Crystal; Symmetry; Case; observed; Method; Remark; Top optical phonon [cm⁻¹]
trigonal In4NP3; P3m1; -; -; r2SCAN; without LO-TO splitting; 510
orthorhombic ZrZnInAl; Pmmm; -; -; HSE06; without LO-TO splitting; 300
cubic MgZrNi2; Fm-3m; +0.75% [001]/[110] shear strain; -; r2SCAN; without LO-TO splitting; 303
cubic He; Pm-3n; -; -; r2SCAN+D3(BJ); "doubtful: two programs disagree under rVV10; without LO-TO splitting"; 38
LiCN; Pnma; -; -; HSE06; without LO-TO splitting; 2211
rhombohedral GaAlO2; R-3m; +2.4% strain along [1-100], no Poisson relaxation; -; PET-MAD-S 1.6 (machine-learned potential); without LO-TO splitting; 759
L12 Pt3Ga; Pm-3m; -; -; HISS; without LO-TO splitting; 208
Zn2SnO4; Cmmm; -; Zn2SnO4 (inverse spinel, Fd-3m): highest zone-centre phonon 667 cm⁻¹ (ceramic, 300 K, Raman spectroscopy); rigid-ion Morse (force field); without LO-TO splitting; 765